Calculated properties

## Hg3AsS4Br (P63mc)
SCAN results
unit-cell parameter a: 7.466 Å
c lattice constant: 9.574 Å
expt.: a = 7.43, c = 9.364 Å (hexagonal)

## covellite CuS
vdW-DF-cx results
remark: the same as without the splitting, since it is a metal in vdW-DF-cx
NAC-corrected ω_max at Γ: 438 cm-1

## CsCeCdSe3 (Cmcm)
revPBE+D3 results
unit-cell parameter a: 4.359 Å
b lattice parameter: 15.808 Å
c lattice constant: 11.313 Å
expt.: a = 4.388, b = 15.758, c = 11.424 Å (153 K, diffraction, on the paper's own axes)

## chalcopyrite ZnSiP2 (I-42d)
r2SCAN+D4 results
static k value: 11.2
expt.: static permittivity = 11.2

## Pb2(VO)3(SeO3)5 (Pnma), after r2SCAN+U structural relaxation
TASK results
calculated energy band gap: 1.69 eV
expt.: Pb2(VO)3(SeO3)5 (orthorhombic): band gap = 3.14 eV

## TeI4 (I41/amd)
vdW-DF3-opt2 results
V/N: 41.0 Å³ per atom

## pyrite-type SiP2 (Pa-3)
AM05 results
formation enthalpy: -0.22 eV per atom

## AgNbO3 (Pbcm)
optB88-vdW results
unit-cell parameter a: 5.590 Å
b lattice parameter: 5.662 Å
c lattice constant: 15.669 Å
expt.: a = 5.546, b = 5.603, c = 15.636 Å (292 K, diffraction, on the paper's own axes)

## Li2EuGeS4 (I-42m)
vdW-DF2 results
formation enthalpy: -1.38 eV per atom

## scheelite-type BaMoO4
AM05 results
calculated smallest valence-to-conduction band separation at the same k-point: 4.09 eV
expt.: optical gap = 4.5 eV (scheelite, powder, ball-milled 5 h at 500 rpm, crystallite size 24 nm, UV-Vis absorption)

## cubic Ag3PO4
r2SCAN0 results
unit-cell parameter a: 6.008 Å
expt.: a = 6 Å (cubic, H2_1 type)

## BaNiF4 (Cmc21)
GGA-PBEsol results
ion-clamped dielectric constant: 3.32

## C14 Laves phase TiCr2
r2SCAN+D3 results
Ti spin moment: 0.00 Bohr magnetons
Cr spin moment: 0.00 Bohr magnetons

## hcp Cd
HSE06+D3 results
θD: 239 K
expt.: Debye temperature = 209 K (compiled low-temperature limit)

## CuCrO2 (R-3m)
PBE+D3 results
C33: 477 GPa
C44: 31.2 GPa
C66: 59.0 GPa
expt.: C33 = 470 GPa (experimental value quoted from Aktas et al.)

## CsInTe2 (C2/c)
LDA results
remark: it relaxed far from the starting structure
V/N: 40.0 Å³ per atom
expt.: volume = 42.56 Å³/atom (293 K, diffraction)

## MgTa2O6 (P42/mnm)
GGA-PBE results
static k value: 35.4
expt.: static permittivity = 30.3 (ceramic, microwave frequency)

## D022 NbAl3 (I4/mmm)
optB86b-vdW results
formation enthalpy: -0.42 eV per atom

## hexagonal close-packed Ti
HSE06 results
V/N: 17.2 Å³ per atom
expt.: volume = 17.66 Å³/atom (diffraction)

## FeSi-type CoSi
r2SCAN+D4 results
unit-cell parameter a: 4.370 Å
expt.: a = 4.447 Å (FeSi type (B20), X-ray diffraction)

## Ca3Al2Si3O12 (Ia-3d)
MS2 results
C33: 320 GPa
C44: 102 GPa
C66: 102 GPa
expt.: C44 = 102.9 GPa (grossular garnet, single crystal, 300 K)

## A15 Cr3Ga
revTPSS results
V/N: 11.7 Å³ per atom
expt.: volume = 12.58 Å³/atom (diffraction)

## Ruddlesden-Popper Sr2TiO4
r²SCAN results
remark: of the electrons alone, at long wavelengths
double refraction: 0.0515

## Cr2O3 (R-3c), after r2SCAN+U structural relaxation
HISS results
calculated energy band gap: 5.81 eV
expt.: band gap = 3.5 eV (eskolaite)

## zincblende BSb
optB88-vdW results
unit-cell parameter a: 5.279 Å

## demicheleite-(I) (BiSI)
r2SCAN+D3 results
V/N: 31.1 Å³ per atom
expt.: volume = 29.62 Å³/atom (diffraction)

## Ta (Im-3m)
BEEF-vdW results
V/N: 18.4 Å³ per atom
expt.: volume = 18.06 Å³/atom (diffraction)

## K2Ce(PO4)2 (I41/amd)
revPBE+D3 results
calculated smallest valence-to-conduction band separation at the same k-point: 1.52 eV
expt.: K2Ce(PO4)2 (P21/c): band gap = 2.46 eV (optical absorption)

## Ti3GeC2 (P63/mmc)
BLYP results
V/N: 12.9 Å³ per atom

## trirutile NiTa2O6
GGA-PBE results
formation enthalpy: -2.36 eV per atom

## B1 CsF, r²SCAN-relaxed geometry
PBE0 results
calculated smallest valence-to-conduction band separation at the same k-point: 8.30 eV

## L12 ScAl3
r2SCAN+D4 results
unit-cell parameter a: 4.072 Å
expt.: a = 4.103 Å (L12 ordered cubic, 300 K)